{"formula": "Na2MoO2Te2", "sg": "No. 15", "xc": "DFT (PBEsol)", "remark": "without LO-TO splitting", "top zone-centre optical mode [cm⁻¹]": 896}
{"formula": "BaLa2ZnTe5", "sg": "No. 140", "xc": "DFT (PBEsol)", "shear modulus (VRH average) [GPa]": 19.26, "Young's modulus (Voigt–Reuss–Hill average) [GPa]": 50.15, "C11 [GPa]": 64.20, "C12 [GPa]": 30.90, "C13 [GPa]": 29.13, "C33 [GPa]": 73.61}
{"formula": "Au5Sn", "sg": "C2", "observed": "Au5Sn (ζ′, hcp, R32): formation enthalpy = -34.8 kJ/mol", "xc": "MACE-MPA-0 (machine-learned potential)", "ΔEf [eV atom⁻¹]": -0.03}
{"formula": "TaRu2Sb", "sg": "No. 123", "xc": "PET-MAD-S 1.6 (machine-learned potential)", "lowest ω_opt(Γ) (< 0 if imaginary) [cm⁻¹]": -97.93}
{"formula": "CsBa2O6At", "sg": "R-3", "xc": "DFT (PBEsol)", "lowest ω_opt(Γ) (< 0 if imaginary) [cm⁻¹]": 66.89, "average ε∞": 3.956, "orientationally averaged refractive index in the long-wavelength limit": 1.989, "optical birefringence (extraordinary minus ordinary)": -0.005}
{"formula": "K2GaH5", "sg": "No. 123", "xc": "DFT-LDA", "cell volume per atom [Å³ per atom]": 13.8}
{"formula": "ZrIrZnIn", "sg": "No. 216", "case": "+2% uniaxial strain along [110], other dimensions held", "xc": "PET-OMat-S (machine-learned potential)", "remark": "without LO-TO splitting", "top zone-centre optical mode [cm⁻¹]": 182}
{"formula": "KAuICl", "sg": "No. 160", "xc": "DFT (PBEsol)", "remark": "without LO-TO splitting", "top zone-centre optical mode [cm⁻¹]": 320}
{"formula": "NbRuIrMo", "sg": "Pmmm", "case": "on the lattice of NbRuIrCo", "xc": "WC+SOC", "electronic DOS in a window of about ±0.2 eV centered on the Fermi energy [states/eV per atom]": 0.919, "average Fermi velocity [10⁵ m/s]": 5.815}
{"formula": "Sc2CF2", "sg": "R-3m", "case": "+2.25% biaxial strain in the (0001) plane, other dimensions held", "xc": "r2SCAN+D3(BJ)", "lowest ω_opt(Γ) (< 0 if imaginary) [cm⁻¹]": 168.0}
{"formula": "Li2CdSiSe3Te", "sg": "No. 8", "xc": "PET-MAD-S 1.6 (machine-learned potential)", "ΔEf [eV atom⁻¹]": -0.88}
{"formula": "ZrTi3S8", "sg": "R-3m", "xc": "HSE12s", "theoretical minimum vertical band gap [eV]": 0.854}
{"formula": "BaZnTe2O7", "sg": "No. 40", "case": "-3% biaxial strain in the (001) plane", "observed": "unstrained BaZnTe2O7 (Ama2): volume = 14.12 Å³/atom (296 K, diffraction)", "xc": "r2SCAN+D3(BJ)+SOC", "cell volume per atom [Å³ per atom]": 13.4}
{"formula": "GaTaO4", "sg": "No. 65", "xc": "DFT-LDA", "ΔEf [eV atom⁻¹]": -2.76}
{"formula": "TiS", "sg": "P63/mmc", "case": "-1.2% uniaxial strain along [1-100]", "xc": "vdW-DF2", "theoretical VBM–CBM gap [eV]": 0.00}
{"formula": "Fr2AsCl5", "sg": "No. 107", "xc": "r2SCAN meta-GGA", "remark": "doubtful: two programs disagree under PBEsol", "optical birefringence (extraordinary minus ordinary)": -0.121}
{"formula": "PdNiBi", "sg": "P-62m", "xc": "DFT (PBEsol)", "bulk modulus B0 [GPa]": 93}
{"formula": "Nb2CoNi3Si4", "sg": "No. 21", "xc": "vdW-DF-C09", "remark": "doubtful: it includes the strain energy of another functional's geometry", "ΔEf [eV atom⁻¹]": -0.58}
{"formula": "AgCu8", "sg": "No. 139", "case": "+1.6% biaxial strain in the (001) plane", "xc": "BEEF-vdW", "remark": "doubtful: the k-mesh, or the interpolation on it, may be too coarse", "electronic DOS in a window of about ±0.2 eV centered on the Fermi energy [states/eV per atom]": 0.297}
{"formula": "NiCoO2", "sg": "R-3m", "case": "+1.2% biaxial strain in the (0001) plane", "xc": "optB88-vdW", "electronic DOS in a window of about ±0.2 eV centered on the Fermi energy [states/eV per atom]": 0.403, "average Fermi velocity [10⁵ m/s]": 2.376, "strain energy Es [meV per atom]": 2.487, "mean in-plane normal stress in the tension-positive convention [GPa]": 3.627}
{"formula": "Pt2HfGe2", "sg": "No. 139", "xc": "r2SCAN meta-GGA", "theoretical VBM–CBM gap [eV]": 0.00}
{"formula": "ordered Sn0.125Ge0.625Si0.25", "sg": "No. 35", "case": "+3% biaxial strain in the (001) plane", "xc": "HISS+SOC", "remark": "doubtful", "theoretical minimum vertical band gap [eV]": 0.529}
{"formula": "Au2AgZn", "sg": "No. 99", "xc": "DFT (PBEsol)", "cell volume per atom [Å³ per atom]": 16.1}
{"formula": "NbSbS", "sg": "No. 71", "xc": "r2SCAN+D3(BJ)+SOC", "remark": "doubtful: it includes the strain energy of another functional's geometry", "ΔEf [eV atom⁻¹]": -0.53}